Calculations on Y2Cu2In (P4/mbm) (+2.4% uniaxial strain along [110]) with GGA-PBEsol (remark: doubtful) yield an energy difference ΔE with respect to the unstrained lattice of 2.799 meV atom⁻¹. Calculations on MgLaAgGa₂ (I4̄m2) (using the MgLaAgSi₂ cell parameters) with r²SCAN-L yield a calculated E_gap of 0.00 eV. Calculations on ordered Ba₃Si₀.₅Ge₀.₅O (I4̄2m) (-1.5% [110] uniaxial strain) with HSE yield a calculated E_gap of 0.31 eV. Calculations on PbHg₂S₂Se (Cmc2₁) with SOGGA11 yield a ΔEf of -0.24 eV atom⁻¹. Calculations on PtIrCu₂Al₂ (Fmm2) with GGA-PBEsol yield a softest optical mode frequency at q = 0 (negative if unstable) of -125.4 cm-1. Calculations on VGeO4 (Pmmn) with PET-OMat-S (machine-learned potential) yield a polycrystalline transverse sound velocity of 4.779 km s⁻¹ and a Debye temperature (elastic) of 734.7 K. Calculations on C₄H₆N₄O₄ (R3̄) (pressure: 6 GPa) with rVV10 yield a volume per atom of 7.7 Å3/atom. Experimentally, C4H6N4O4 (R-3) at ambient pressure has a volume of 9.41 Å³/atom (293 K, diffraction). With r²SCAN+D3(BJ), we obtain for Sn3TeS3Se2 (P3m1) a ΔEf of -0.41 eV atom⁻¹. With HSE, we obtain for LaTaN₂O (Fmmm) (Fmmm input geometry) a volume per atom of 13.0 Å3/atom. Calculations on ordered MgTe₀.₂Se₀.₈ (Immm) ((100) biaxial strain, ε = +1%) with B3PW91 yield a calculated Eg^dir of 2.023 eV. With r²SCAN, we obtain for Sb₂O₂Se (Immm) (pressure: 1 GPa) a DOS within ~0.2 eV of EF of 0.051 states/eV per atom. Calculations on NiAuSn₆ (R3̄) with r²SCAN yield a lattice parameter a of 6.406 angstrom, a lattice parameter c of 16.20 angstrom, a density ρ of 8.375 g/cm3 and a mean nearest-neighbor separation of 2.569 angstrom. With MACE-MPA-0 (machine-learned potential), we obtain for RhCuAl₄ (C2/m) a G_VRH of 47.28 GPa, a Young's modulus E in the Hill approximation of 126.8 GPa, an isotropic Poisson ratio (VRH) of 0.341, a longitudinal wave velocity of the polycrystalline aggregate of 6.059 km s⁻¹, a polycrystalline transverse sound velocity of 2.975 km s⁻¹ and a Debye temperature (elastic) of 410.6 K. With HSE06+D3(BJ), we obtain for AuC₆F₅ (Cmcm) an onset of the high-absorption region (α ≥ 10/μm) of 3.477 eV, a reflectance at 589 nm of 11.17 %, a refractive index n (λ = 589 nm) of 2.004, an extinction coefficient at 589 nm of 0.000, a refractive index n (λ = 193 nm) of 1.234 and an extinction coefficient at 193 nm of 0.891. With r²SCAN, we obtain for TiPt4Al3 (P4/mmm) a DOS within ~0.2 eV of EF of 0.439 states/eV per atom. Calculations on FeCoPb (P6₃/mmc) with PET-OMat-S (machine-learned potential) (remark: without LO-TO splitting) yield a maximum zone-center phonon frequency (no LO-TO splitting) of 209 cm-1. With GGA-PBEsol, we obtain for YFeGa (P4/nmm) a reflectance at 589 nm of 49.42 %, a refractive index n (λ = 589 nm) of 2.590, a refractive index n (λ = 193 nm) of 1.573 and an extinction coefficient at 193 nm of 1.797. With GGA-PBEsol, we obtain for Eu₂H₃Cl (P3̄m1) ((0001) biaxial strain, ε = +0.8%) a total magnetic moment per atom of 2.33 μ_B/atom. With GGA-PBEsol, we obtain for Zr₃Pt₄P₄ (I4̄2m) a conduction-band effective mass of 0.22 mₑ. Calculations on C12H8O4S4 (C2221) (+2.4% biaxial strain in the (001) plane, other dimensions held) with sX-LDA yield a calculated E_gap of 1.99 eV. With GGA-PBEsol, we obtain for Y₃SiN (Pm3̄m) a DOS within ~0.2 eV of EF of 0.544 states/eV per atom. With HSE, we obtain for BaSr₂AlO₄F (I4/mcm) ((110) biaxial strain, ε = -0.8%) a volume per atom of 14.7 Å3/atom. With GGA-PBEsol, we obtain for ordered Cs₀.₅Na₀.₅ZnP (P4mm) a conduction-band effective mass of 0.17 mₑ. With MACE-MPA-0 (machine-learned potential), we obtain for ordered V₃Te₀.₅Se₀.₅ (P3̄) a bulk modulus B0 of 136 GPa.